Calculated properties

compound  space group  system  observed  method  remark  result
TaZrSi2  P4/mmm, #123  -  -  PET-OMat-S (machine-learned potential)  -  elastic constant C44 25.42 GPa; Poisson's ratio (Hill average) 0.326; longitudinal speed of sound in a polycrystal 5.241 km/s; transverse speed of sound in a polycrystal 2.664 km/s; elastic Debye temperature 337.8 K
zirconium monotelluride  Fm-3m, #225  -  -  r²SCAN  doubtful  mean Fermi velocity 6.361 10⁵ m/s
SnCdO2  P2_1/m, #11  under 3 GPa  -  PBE+D3(BJ)  doubtful: the gap is so narrow that the bands may be inverted  hole mass (harmonic mean over directions) 0.747 m_e
HfNbN2  C2/m  -1.2% uniaxial strain along [100]  -  r²SCAN  -  density of states within about 0.2 eV of the Fermi level 0.323 states/eV per atom
WC-type molybdenum mononitride  P-6m2, #187  -  -  GGA-PBEsol  without LO-TO splitting  highest zone-center phonon 512 cm-1
CuPtHf2  P4/mmm, #123  -  -  GGA-PBE  -  density 14.38 g/cm³; mean distance to the nearest neighbour 2.838 Å; lattice constant a 3.309 Å; lattice constant c 6.494 Å; mean distance from the Hf site to its 14 nearest neighbours 3.037 Å
NbSnLaKO6  F-43m, #216  under 2.5 GPa  -  MACE-MPA-0 (machine-learned potential)  -  volume 13.4 Å³/atom
Ba4Ni2In2O9  Fmmm  -  -  PBE+U  -  largest spin moment on one atom 1.600 μB
AlScSi2O7  C2, #5  -  -  GGA-PBEsol  -  hole mass (harmonic mean over directions) 2.517 m_e
In2ScYN4  Fmmm, #69  [010] axis strained uniaxially by +1.5%  -  GGA-PBE  -  lattice constant a 6.638 Å; lattice constant b 9.686 Å; lattice constant c 13.17 Å; density 6.584 g/cm³; mean distance to the nearest neighbour 2.323 Å; shortest distance from N to its first shell of neighbours 2.304 Å
sodium iron arsenide  P4/nmm, #129  [001] axis strained uniaxially by +2%  -  r²SCAN  doubtful  volume 17.5 Å³/atom
indium monosulfide  C2/m, #12  -  InS (β, orthorhombic): smallest direct gap 2.58 eV  r²SCAN0  -  theoretical smallest direct gap 2.994 eV
Pb2BiTaO6  Pmm2  -  -  LDA  -  electron effective mass 0.51 m_e
HfSi5N8  R-3m, #166  -  -  GFN1-xTB (tight binding)  -  elastic Debye temperature 829.5 K
AlAg3Co2  P2/m, #10  -  -  PET-OMat-S (machine-learned potential)  -  bulk modulus 107 GPa
alpha-cesium chloride  Pm-3m, #221  -  volume 34.84 Å³/atom (diffraction)  GGA-PBEsol  -  volume 33.5 Å³/atom